Simulation summary

With PBEsol+SOC, we obtain for tetragonal cobalt boride (Co2B) [I4/mcm, No. 140] a density of states within about 0.4 eV of the Fermi energy of 1.060 states/eV per atom, a maximum spin magnetic moment on a single atom of 0.995 Bohr magnetons and a largest magnitude of the atomic orbital moment μL of 0.036 Bohr magnetons. Experimentally, Co2B (I4/mcm) has an ordered moment of 0.8 μB (tetragonal CuAl2-type, for Co).
With HISS, we obtain for the point defect C_i^{×} in hexagonal intermetallic BaMgAu [P-6m2, No. 187] (cell size N_atoms = 24) a density of states within about 0.4 eV of the Fermi energy of 0.527 states/eV per atom.
Calculations on monoclinic intermetallic Co4Ni3Ag [P2/m, No. 10] with optPBE-vdW yield a density of states within about 0.4 eV of the Fermi energy of 1.193 states/eV per atom, a spin polarisation near the Fermi level of -71.36 % and a maximum spin magnetic moment on a single atom of 1.712 Bohr magnetons.
Calculations on the point defect As_P in tetragonal tantalum cobalt phosphide (Ta4CoP) [I422, No. 97] (1 of 4 replaced) with HISS yield a density of states within about 0.4 eV of the Fermi energy of 0.292 states/eV per atom.
Calculations on the point defect Sc_i^{×} in tetragonal intermetallic CaSc2In9 [P4/mmm, No. 123] (cell size N_atoms = 24) with r²SCAN yield a density of states within about 0.4 eV of the Fermi energy of 0.454 states/eV per atom.
Calculations on the point defect Pt_Pd in Heusler Pd2SnTi (1 of 16 replaced) with r²SCAN+rVV10 yield a density of states within about 0.4 eV of the Fermi energy of 0.581 states/eV per atom.
With HSE03, we obtain for VCu8 [I4/mmm] (remark: not the ground state) a density of states within about 0.4 eV of the Fermi energy of 0.303 states/eV per atom, a spin polarisation near the Fermi level of 7.35 % and a maximum spin magnetic moment on a single atom of 2.349 Bohr magnetons.
Calculations on the point defect Ru_Fe in L12 FeNi3 [Pm-3m, No. 221] (1 of 8 replaced) with optB86b-vdW yield a density of states within about 0.4 eV of the Fermi energy of 1.005 states/eV per atom, a spin polarisation near the Fermi level of -54.77 %, a total spin magnetic moment of the cell of 36.5 Bohr magnetons and a maximum spin magnetic moment on a single atom of 2.919 Bohr magnetons.